{"compound": "tetragonal CrIr2Rh(100)", "space_group": "I4/mmm", "system": "3.8 Å thick", "method": "DFT (PBEsol)", "remark": "doubtful", "maximum local spin moment [μ_B]": 0.208}
{"compound": "K2CaSn2S4", "space_group": "C2/m", "system": "(100) surface, 6.5 Å film", "method": "HSE06 hybrid DFT", "nearest-neighbor distance averaged over all atoms [Å]": 2.701, "film thickness t from the outermost nuclear positions [Å]": 5.587, "minimum atomic pair distance r_min [Å]": 2.547}
{"compound": "monoclinic BaMgO7Si2Sr", "space_group": "P21", "method": "LMBJ", "CBM effective mass [mₑ]": 0.58}
{"compound": "hexagonal C2N2NbZr3(11-20)", "space_group": "P-6m2", "system": "6.3 Å thick", "method": "DFT (PBEsol)", "work function Φ [eV]": 3.60}
{"compound": "cubic AlCu2Pt(110)", "space_group": "F-43m", "system": "6.3 Å thick", "method": "HSE12s", "computed electronic band gap [eV]": 0.00}
{"compound": "trigonal calcium metaniobate", "space_group": "P-31m", "method": "MACE-MPA-0 (machine-learned potential)", "average volume per atom [Å3/atom]": 13.9, "measured": "CaNb2O6 (Pbcn): volume = 12.41 Å³/atom (diffraction)"}
{"compound": "monoclinic ordered Al2S2Te0.5Se0.5", "space_group": "Cm", "method": "r2SCAN+D3(BJ)", "heat of formation [eV per atom]": -1.06}
{"compound": "monoclinic Al2BCu4InS8", "space_group": "C2", "method": "DFT (PBEsol)", "average volume per atom [Å3/atom]": 17.5}
{"compound": "orthorhombic ordered Mg0.75Zn0.25O(100)", "space_group": "Imm2", "system": "3.5 Å thick", "method": "r2SCAN meta-GGA", "surface energy per unit area [J m-2]": 1.27}
{"compound": "hexagonal OSc2Zr(10-10)", "space_group": "P63/mmc", "system": "8.2 Å thick", "method": "HSE06 hybrid DFT", "remark": "doubtful: it includes the strain energy of another functional's geometry", "surface energy per unit area [J m-2]": 1.65}
{"compound": "tetragonal C4Ta3Zr", "space_group": "I4/mmm", "system": "neutral vacancy on the carbon sublattice (next to 4 Ta and 2 Zr), periodic cell with 32 atoms", "method": "DFT (PBEsol)", "density of states within about 0.4 eV of the Fermi energy [states/eV per atom]": 0.314}
{"compound": "Fe6CoPt2Ni", "space_group": "P4mm", "system": "(110) surface, 7.7 Å film", "method": "r2SCAN meta-GGA", "nearest-neighbor distance averaged over all atoms [Å]": 2.468, "film thickness t from the outermost nuclear positions [Å]": 6.234, "minimum atomic pair distance r_min [Å]": 2.326}
{"compound": "Ca2MnTaO6", "space_group": "P21/m", "method": "DFT (PBEsol)", "average volume per atom [Å3/atom]": 11.5}
{"compound": "NbNi4", "space_group": "Imma", "system": "(001) surface, 12.2 Å film", "method": "DFT (PBEsol)", "work function Φ [eV]": 4.90}
{"compound": "tetragonal AgPd2Sc2", "space_group": "P4/mbm", "system": "neutral interstitial boron, relative to the pure elements, supercell of 30 atoms", "method": "r2SCAN meta-GGA", "E_f [eV]": 1.02}
{"compound": "A15 GaNb3", "space_group": "Pm-3n", "method": "MS-B86bl", "heat of formation [eV per atom]": -0.23}
{"compound": "CaMg5Cu2", "space_group": "Immm", "system": "(010) surface, 4.1 Å film", "method": "r2SCAN+rVV10", "surface energy per unit area [J m-2]": 0.91}
{"compound": "orthorhombic CrIr5(110)", "space_group": "Amm2", "system": "6.9 Å thick", "method": "DFT (PBEsol)", "magnetic moment [Bohr magnetons per atom]": 0.08}
{"compound": "hexagonal As2Cr3Fe3Ge", "space_group": "P-62m", "method": "HSE06 hybrid DFT", "computed electronic band gap [eV]": 0.00}
{"compound": "monoclinic InLaSr2Te4", "space_group": "P2/m", "system": "neutral vacancy on the strontium sublattice (site 1 of 2), periodic cell with 32 atoms", "method": "DFT (PBEsol)", "remark": "doubtful", "net magnetic moment of the simulation cell (spin only) [μ_B]": 0.341, "maximum local spin moment [μ_B]": 0.041}
{"compound": "trigonal BaGa2MgZn2", "space_group": "P-3m1", "system": "aluminum substitutional on zinc, 1 out of 18", "method": "DFT (PBEsol)", "density of states within about 0.4 eV of the Fermi energy [states/eV per atom]": 0.437}
{"compound": "tetragonal AuPSr", "space_group": "I41md", "method": "r2SCAN meta-GGA", "a [Å]": 4.316, "lattice constant c [Å]": 14.94, "volumetric mass density [g/cm³]": 7.532, "nearest-neighbor distance averaged over all atoms [Å]": 2.744, "minimum atomic pair distance r_min [Å]": 2.476}
{"compound": "triclinic As4HfPd4Zr2", "space_group": "P1", "system": "neutral vacancy on the zirconium sublattice (5-fold site), relative to the pure elements, supercell of 33 atoms", "method": "r2SCAN meta-GGA", "E_f [eV]": 3.43}
{"compound": "hexagonal LuRe2(10-10)", "space_group": "P63/mmc", "system": "4.6 Å thick", "method": "HSE06 hybrid DFT", "computed electronic band gap [eV]": 0.00}